{"compound": "rhombohedral CuLaAsCl", "space_group": "R3m, No. 160", "system": "at the lattice parameters of LaCuPCl", "method": "PBE", "avg. NN distance rNN [Å]": 2.347, "first-shell ⟨d⟩ at the As site [Å]": 2.214}
{"compound": "Ge3SiC2", "space_group": "P3m1", "method": "rVV10", "electronic DOS in a window of about ±0.2 eV centered on the Fermi energy [states/eV per atom]": 0.283}
{"compound": "Ca2MgF6", "space_group": "Immm", "method": "PBE+D3(BJ)", "remark": "doubtful", "orientationally averaged effective hole mass (harmonic average) [m₀]": 2.181}
{"compound": "rhombohedral TiFe2BaO6", "space_group": "R3, No. 146", "method": "SCAN", "remark": "doubtful", "average electron effective mass [m₀]": 4.92}
{"compound": "monoclinic NiTi3Si4", "space_group": "Pm, No. 6", "system": "biaxially strained by +2% in the (001) plane", "method": "PET-MAD-S 1.6 (machine-learned potential)", "mean atomic volume [Å³ per atom]": 14}
{"compound": "trigonal ordered CdSe0.5Te0.5", "space_group": "P3m1, No. 156", "method": "LDA", "mean atomic volume [Å³ per atom]": 30}
{"compound": "trigonal Se", "space_group": "P3121", "method": "HSE06", "calculated minimum direct band gap [eV]": 1.808, "lab value": "smallest direct gap 1.95 eV (at an unstated temperature)"}
{"compound": "AlB2-type CaSi2", "space_group": "P6/mmm", "method": "r2SCAN", "remark": "doubtful", "Fermi velocity averaged over the Fermi surface [10⁵ m/s]": 6.925}
{"compound": "monoclinic InScSi2O7", "space_group": "C2, No. 5", "system": "uniaxially strained by +1% along [010]", "method": "PBE", "cell length a [Å]": 6.637, "unit-cell parameter b [Å]": 8.759, "lattice constant c [Å]": 4.733, "crystallographic density Dx [g cm⁻³]": 4.064, "avg. NN distance rNN [Å]": 1.731, "minimum first-shell coordination distance d_min of Si [Å]": 1.626}
{"compound": "monoclinic La2ScYO6", "space_group": "P21/c, No. 14", "method": "revTPSS", "remark": "doubtful: it includes the strain energy of another functional's geometry", "ΔHf [eV per atom]": -3.5}
{"compound": "hexagonal NiTe", "system": "biaxially strained by -0.5% in the (0001) plane", "method": "PBEsol", "remark": "without LO-TO splitting", "highest Γ-point phonon frequency [cm-1]": 212}
{"compound": "trigonal H2CoO2", "space_group": "P-3m1, No. 164", "system": "biaxially strained by +0.8% in the (0001) plane", "method": "optB88-vdW", "mean atomic volume [Å³ per atom]": 8}
{"compound": "rhombohedral LaGaO3", "space_group": "R-3c, No. 167", "system": "under biaxial strain of +2.4% in the (0001) plane, other dimensions fixed", "method": "PBE", "avg. NN distance rNN [Å]": 2.122, "minimum first-shell coordination distance d_min of La [Å]": 2.437, "longest La–neighbour distance in the first coordination sphere [Å]": 2.437}
{"compound": "wurtzite CuCl", "space_group": "P63mc", "system": "-0.8% uniaxial strain along [1-100]", "method": "revPBE", "calculated band-gap energy [eV]": 1.0, "lab value": "unstrained CuCl (γ): band gap 3.39 eV (0 K, direct)"}
{"compound": "rhombohedral HgCaI3", "space_group": "R3c, No. 161", "method": "PET-MAD-S 1.6 (machine-learned potential)", "remark": "without LO-TO splitting", "highest Γ-point phonon frequency [cm-1]": 166}
{"compound": "ZrTiSi4", "space_group": "F222", "method": "optB86b-vdW", "calculated band-gap energy [eV]": 0.0}
{"compound": "hexagonal InC", "space_group": "P63mc, No. 186", "system": "at the lattice parameters of InN", "method": "PBEsol", "electronic DOS in a window of about ±0.2 eV centered on the Fermi energy [states/eV per atom]": 0.760, "Fermi velocity averaged over the Fermi surface [10⁵ m/s]": 4.470}
{"compound": "rhombohedral Ga5BN6", "space_group": "R3, No. 146", "method": "GFN1-xTB (tight binding)", "c44 [GPa]": 52.96, "νH": 0.275, "hardness (Vickers, empirical estimate) [GPa]": 9.598, "polycrystalline P-wave velocity [km/s]": 6.171, "transverse sound velocity vt of the polycrystalline aggregate [km/s]": 3.440, "elastic-constant Debye temperature TD [K]": 506.3}
{"compound": "TlInSe3", "space_group": "R3m", "method": "PBE+D3(BJ)", "cell length a [Å]": 4.046, "lattice constant c [Å]": 26.48, "crystallographic density Dx [g cm⁻³]": 7.379, "avg. NN distance rNN [Å]": 2.754}
{"compound": "rhombohedral ordered MgGe0.5Si0.5O3", "space_group": "R3, No. 146", "method": "rigid-ion Morse (force field)", "lowest optical phonon frequency at Γ (imaginary shown as negative) [cm-1]": 200.3}
{"compound": "NiAs-type CrSb", "system": "AFM, alternating (0001) planes", "method": "PBE", "largest local spin magnetic moment μ_spin [Bohr magnetons]": 2.931, "lab value": "CrSb (P63/mmc): ordered moment 2.7 μB (for Cr, 298 K, neutron diffraction)"}
{"compound": "CaSrHfTiO6", "space_group": "Pmm2", "method": "PBEsol", "Voigt–Reuss–Hill shear modulus [GPa]": 60.05, "Hill-averaged Young's modulus [GPa]": 156.6}
{"compound": "tetragonal ZrSiTe", "space_group": "P4/nmm, No. 129", "method": "PBE", "ΔHf [eV per atom]": -0.8}
{"compound": "BiInSe3", "system": "sheet, +0.8% biaxial strain in its plane", "method": "PBE", "remark": "without LO-TO splitting", "highest Γ-point phonon frequency [cm-1]": 185}